First-principles data

Crystal  Symmetry  System  Method  Remark  Result  lab value
tetragonal O6SeY2  I-42m  -  GW (G0W0 from r2SCAN)  -  calculated min. direct gap 6.697 eV  -
InB3NP3  Pm  at 12 GPa  GFN1-xTB (tight binding)  -  mean atomic volume 11.6 A^3/atom  -
monoclinic Ag2CdPbS3Te  Cm  -  DFT (r2SCAN)  -  DOS near E_F (about ±0.2 eV) 0.119 states/eV per atom; Voigt–Reuss–Hill shear modulus 12.49 GPa; isotropic Young's modulus in the Voigt–Reuss–Hill (VRH) scheme 34.51 GPa; ν_VRH 0.381; v_L (polycrystal) 3.363 km/s; transverse acoustic velocity v_T in polycrystalline form 1.473 km/s  -
orthorhombic CdSe3Sn2  Immm  -  DFT (PBEsol)  -  DOS near E_F (about ±0.2 eV) 0.109 states/eV per atom  -
rhombohedral CrF6Fr  R-3m  collinear AFM, moments changing sign from one (10-11) plane to the next  hybrid DFT (HSE06)  -  largest local spin magnetic moment μ_spin 1.019 μB  -
triclinic CaO10Sn4Sr  P1  -  WC  doubtful: it includes the strain energy of another functional's geometry  E_form -2.00 eV per atom  -
trigonal In3N2Sc9  P-3m1  -  hybrid DFT (HSE06)  -  calculated band gap E_g 0.00 eV  -
cubic AsCu3S4  P-43m  -  r2SCAN+D4  -  DOS near E_F (about ±0.2 eV) 0.270 states/eV per atom  -
orthorhombic lanthanum tantalate  -  -  optB88-vdW  -  calculated band gap E_g 3.44 eV  -
trigonal Al4Ga4SSe7  P3m1  +3% equibiaxial strain in (0001)  r2SCAN+D3(BJ)  -  calculated band gap E_g 0.79 eV  -
Rh6CoNiAl8  I4/mmm  -  PET-MAD-S 1.6 (machine-learned potential)  -  mean atomic volume 12.9 A^3/atom  -
tetragonal Pd2SnU2  P4/mbm  -  MS-PBEl  -  DOS near E_F (about ±0.2 eV) 2.503 states/eV per atom; spin polarisation in the vicinity of the Fermi level 73.48 %; largest local spin magnetic moment μ_spin 2.072 μB  ordered moment = 2 μB (for U, 10 K, neutron diffraction)
orthorhombic AlHg3Sn4  Cmmm  -  DFT (PBEsol)  doubtful  DOS near E_F (about ±0.2 eV) 0.477 states/eV per atom  -
NaFeF3  Cmcm  -2% uniaxial strain along [010]  SevenNet-0 (machine-learned potential)  -  mean atomic volume 12.3 A^3/atom  unstrained NaFeF3 (Cmcm): volume = 11.95 Å³/atom (300 K, diffraction)
tetragonal CdF6Hf  P4/mmm  P4/mmm-type order, 67% pairs of dissimilar atoms  DFT (r2SCAN)  -  mean atomic volume 19.0 A^3/atom  -
tetragonal MoNi2Si2  I4/mmm  -  DFT (r2SCAN)  -  calculated band gap E_g 0.00 eV  -